MgHfIr2(110) surface (P4/mmm, #123), 4.5 Å thin film by PBEsol → surface energy 2.0 J/m^2
ZrTi2PdNi3P4 (Pm, #6) by SevenNet-l3i5 (machine-learned potential) → transverse elastic wave velocity in the polycrystal 3.137 km s⁻¹, ΘD (elastic) 431.2 K
TaNi7As2 (I4/mmm, #139) by PBEsol → DOS within ~0.2 eV of EF 0.737 states/eV per atom, G_VRH 57.07 GPa, Hill-averaged Young's modulus 155.8 GPa, elastic stiffness constant C11 241.4 GPa, elastic stiffness constant C12 166.3 GPa, elastic stiffness constant C13 171.4 GPa
SrCa5SSe3Te2 (Cm, #8) by SG4 → alloy formation enthalpy from the C2/m parent compounds Ca6SSe3Te2 and Sr6SSe3Te2 13.46 meV per atom
Mo3VSeTe7 (P3m1) by rVV10 (remark: doubtful: the moment doesn't fit the electron count, so bands are partly filled on this k-mesh) → maximum site-projected spin moment 0.990 μ_B
KRhF6(11-20) surface (R-3m, #166), 7.5 Å thin film by HSE06 (remark: doubtful: this k-mesh is coarse for a metal) → electron affinity 7.8 eV
Hf4SeS (P-6m2, #187), substitutional Cl on the S site, 1-in-4 replacement by MS-PBEl → DOS within ~0.4 eV of EF 0.525 states/eV per atom
Hf2ZrS2Se4, neutral Hf vacancy in a sheet, 27 atoms/cell by HISS (remark: doubtful: the cell, or its vacuum, may be too small for this result) → computed widest band gap in the vicinity of the Fermi level 1.572 eV
HfNb2V3N6 (P3m1, #156), substitutional Sb on the Nb site (site 2 of 2), 1-in-8 replacement by vdW-DF-C09 → DOS within ~0.4 eV of EF 0.408 states/eV per atom
As4S3Te3 (Cm, #8), two-dimensional crystal, 2 monolayers by rev-vdW-DF2 (remark: doubtful) → electron affinity 6.0 eV
MoRuCoAl9 (P1), neutral Mo-on-Al antisite (site 3 of 5), 36-atom cell by PBEsol → mean outward displacement of first-shell atoms from the defect site -0.012 Å, largest displacement of a host atom 0.064 Å
Zn12SbAs7O24 (P1, #1) by r2SCAN → electron effective mass 2.99 m_0
Mg4Zn4TeSe7 (Pm, #6) by PBEsol → volume 25 Å3/atom
Y3Ag2Si4 (C2/m), neutral Si interstitial, 27-atom cell, from the pure elements by LDA (remark: doubtful: it includes the strain energy of another functional's geometry) → formation energy 0.8 eV
Pb2CdSeTe2 (P-3m1, #164), substitutional As on the Te site, 1-in-8 replacement by SCAN (remark: doubtful: the moment doesn't fit the electron count, so bands are partly filled on this k-mesh) → total spin magnetic moment of the cell 0.889 μ_B, maximum site-projected spin moment 0.135 μ_B
Ba3Pd7In2, slab cut parallel to the (100) plane, slab thickness of about 14 Å, surface indexed in the ordered cell by HSE06 (remark: doubtful: a label or description may not fit the structure that was computed) → work function φ 3.3 eV
Ga2Al3N3P2 (R3m, #160), substitutional Ge on the P site (next to 1 Al and 3 Ga), 1-in-8 replacement by r²SCAN+SOC → DOS within ~0.4 eV of EF 0.092 states/eV per atom
ScPd2AgGa2 (P-3m1), neutral Pd vacancy, 36-atom cell by r2SCAN → mean outward displacement of first-shell atoms from the defect site -0.023 Å, largest displacement of a host atom 0.131 Å
IrNiO4(110) surface (I41md, #109), 6.6 Å thin film by LDA (remark: doubtful: it includes the strain energy of another functional's geometry) → surface energy 2.1 J/m^2
Ba2BiNbO6 (C2/m, #12) by mBEEF → computed Eg^dir 2.417 eV [measured: Ba2BiNbO6 (double perovskite, R-3): smallest direct gap = 3.24 eV (film, UV-vis transmission and reflection)]
tricopper silicide (Pmmn, #59), substitutional Ni on the Cu site (site 1 of 2), 1-in-24 replacement by r2SCAN → ΔE_sub -0.5 eV
SrY2Sn9 (P4/mmm, #123) by HSE06 → DOS within ~0.4 eV of EF 0.412 states/eV per atom
Ga2Ge2O7 (P21/c, #14) by GW (G₀W₀@r²SCAN) → computed widest band gap in the vicinity of the Fermi level 5.173 eV, computed energy gap between occupied and unoccupied states 5.173 eV
PdAl2 (Fm-3m, #225), substitutional Pb on the Al site, 6.25% Pb substitution by r²SCAN-L → DOS within ~0.4 eV of EF 0.391 states/eV per atom
Ir2NiO6(100) surface (P42/mnm, #136), 6.6 Å thin film by PBEsol+DMFT → largest local d moment surviving at long times in the paramagnet 1.563 μ_B, largest equal-time local magnetic moment of any d shell 1.753 μ_B
ZrPt2S2Se4 (Cm, #8), two-dimensional crystal, 1 monolayer by optB88-vdW (remark: doubtful) → ionization energy 5.8 eV
Cd2YAg (Imm2, #44) by r2SCAN → bulk modulus 74 GPa
MoCoGe4(010) surface (Pmc21, #26), 16.1 Å thin film by PBEsol (remark: doubtful: the cells may differ in a second way, such as a distortion that only some of them made, so their differences needn't come from the stated change) → work function φ 4.4 eV
SrSnS2(100) surface (Pmn21, #31), 10.4 Å thin film by HISS → electron affinity 3.1 eV
Ca4MnHgO6 (C2/m, #12) by HSE06 → maximum site-projected spin moment 4.412 μ_B
SrYCuSe3 (P21/m, #11) by WC (remark: doubtful: it includes the strain energy of another functional's geometry) → formation energy per atom -1.6 eV atom⁻¹
TiRh2Co (C2/m, #12) by PET-OMat-S (machine-learned potential) → elastic stiffness constant C44 147.8 GPa, Poisson's ratio (Hill) 0.263, polycrystalline longitudinal elastic wave velocity vl 5.869 km s⁻¹, transverse elastic wave velocity in the polycrystal 3.326 km s⁻¹, ΘD (elastic) 463.6 K